Formula, Space group, Case, experiment, Functional, Average volume per atom [Å^3/atom]
ZnTe, "F-43m, no. 216", -, volume 28.22 Å³/atom (diffraction), LAK, 30.0
AlB2-type TiB2, "P6/mmm, no. 191", pressure: 5 GPa, TiB2 (P6/mmm) at ambient pressure: volume 8.55 Å³/atom (diffraction), PBEsol, 8.2